Simulation summary

Nb1 O8 Ru3 (Cmmm), -4.5% [100] uniaxial strain; GFN1-xTB (tight binding) (remark: doubtful: it relaxed to a cell whose proportions differ from the given one's by over 8%); volume per atom: 10.4 Å^3/atom
Pb1 Se1, isolated sheet; HSEsol; ionization potential (IP): 4.96 eV
InGa3AlP5 (R3m); PBEsol; S-wave velocity of the polycrystalline material: 3.395 km s⁻¹; Debye temperature ΘD from the average sound velocity: 406.1 K
Ge3 Hf3 N8 (Imm2); PET-MAD-S 1.6 (machine-learned potential); formation energy from the elements: -0.86 eV/atom
Mo1 Se5 Te3 W3 (Pm); LDA (remark: doubtful: it includes the strain energy of another functional's geometry); formation energy from the elements: -0.41 eV/atom
Cd1 S1 (P63mc), -1.5% [0001] uniaxial strain; MACE-MPA-0 (machine-learned potential); volume per atom: 26.2 Å^3/atom; vs experiment: unstrained Cd1 S1 (F-43m): volume = 24.81 Å³/atom (diffraction)
wurtzite InN, +0.75% [1-100] uniaxial strain; LAK; volume per atom: 16.3 Å^3/atom; vs experiment: unstrained InN (P63mc): volume = 15.39 Å³/atom (diffraction)
Hf1 O6 Pb2 Ti1 (P4/mmm); SevenNet-l3i5 (machine-learned potential); stiffness matrix element C44: 75.49 GPa
LiAlTe2 (I-42d); HSE06; calculated direct band gap: 3.183 eV
BaMn2As2 (I4/mmm), spins ferromagnetic; AM05 (remark: doubtful: it includes the strain energy of another functional's geometry); formation energy from the elements: -0.53 eV/atom
Nb1 S4 W1 (P-6m2); GFN1-xTB (tight binding); volume per atom: 16.8 Å^3/atom
Pb4SeSTe2 (P4/mmm); LDA; wavenumber of the lowest-lying optical phonon at the Brillouin zone centre (negative if imaginary): -67.29 cm-1
B2 MgY (Pm-3m); optB88-vdW; density of states within about 0.2 eV of the Fermi energy: 1.284 states/eV per atom; avg. Fermi velocity vF: 3.111 10⁵ m/s
Ag5InSn2 (Pmm2); PET-OMAD-S (machine-learned potential) (remark: without LO-TO splitting); top zone-centre optical mode: 150 cm-1
Bi1 Co1 O3 (P4mm), external pressure of 5 GPa; PBE (remark: doubtful); density of states within about 0.2 eV of the Fermi energy: 0.334 states/eV per atom
Cu3 Pt2 (R-3m), +2% (11-20) biaxial strain; PET-OMat-S (machine-learned potential); volume per atom: 14.0 Å^3/atom
Ga2AlAs3 (R3); HSE06@PBE; calculated energy gap: 1.16 eV
As2 Ge1 Zn1 (R3m); AM05 (remark: doubtful: it includes the strain energy of another functional's geometry); energy relative to the I-42d phase: 59.07 meV atom⁻¹
Ge1 Hf1 O4 (P21/m); PBE; formation energy from the elements: -2.49 eV/atom
NiWO4 (P2/c); HSEsol; maximum spin magnetic moment on a single atom: 1.703 μB; vs experiment: ordered moment = 2.25 μB (single crystal, for Ni, single-crystal neutron diffraction)
Au1 Pb4 Pd1 (I422), -1.2% (001) biaxial strain; PET-MAD-S 1.6 (machine-learned potential); elastic strain energy: 1.408 meV atom⁻¹; average in-plane stress (tensile positive): -0.758 GPa
B3 AlP; PBEsol; volume per atom: 20.5 Å^3/atom
rock-salt HfN (Fm-3m); PBE; density of states within about 0.2 eV of the Fermi energy: 0.299 states/eV per atom; avg. Fermi velocity vF: 11.04 10⁵ m/s
ordered Mo0.375W0.625N (Cm); revPBE (remark: doubtful: it includes the strain energy of another functional's geometry); formation energy from the elements: -0.14 eV/atom
Si (Ia-3); PBE (remark: doubtful); G_VRH: 64.66 GPa; Young's modulus E in the Hill approximation: 154.4 GPa; νH: 0.194; hardness (Vickers, empirical estimate): 9.763 GPa; polycrystalline longitudinal sound velocity: 8.230 km s⁻¹; S-wave velocity of the polycrystalline material: 5.070 km s⁻¹; vs experiment: Si (Fd-3m): shear modulus = 66.5 GPa, microindentation hardness = 1150 kgf/mm², longitudinal speed of sound = 8600 m/s, transverse speed of sound = 5.4 km/s; Si (phase not stated): Young's modulus = 160 GPa (polycrystal, microscale structure), Poisson's ratio = 0.22 (single crystal, listed for {111} silicon)
Ag1 Zn1 (P4/mmm); PBE (remark: without LO-TO splitting); top zone-centre optical mode: 146 cm-1
ordered W0.5Mo0.5N (Pmc21), -2.4% (010) biaxial strain; LDA; density of states within about 0.2 eV of the Fermi energy: 0.422 states/eV per atom
Co1 Ti1 (Pm-3m); PBEsol; crystal density: 7.002 g/cm^3; ⟨dNN⟩: 2.543 Å; lattice parameter a: 2.937 Å; average Ti-site bond length (8 nearest neighbors): 2.543 Å; vs experiment: a = 2.996 Å (CsCl type (B2))
LiCoO2 (P63mc); PET-OMat-S (machine-learned potential); volume per atom: 8.2 Å^3/atom; vs experiment: LiCoO2 (R-3m): volume = 8.06 Å³/atom (diffraction)
Co2PdNi (P21/m); EAM (force field); wavenumber of the lowest-lying optical phonon at the Brillouin zone centre (negative if imaginary): 102.1 cm-1
Ba1 O6 Sr1 Zr2 (P4/mmm); HSE06@PBE; calculated direct band gap: 5.391 eV
tetragonal NaTaO3 (P4/mbm); MACE-MPA-0+D3(BJ) (machine-learned potential); volume per atom: 12.0 Å^3/atom; vs experiment: NaTaO3 (Pnma): volume = 12.54 Å³/atom (diffraction)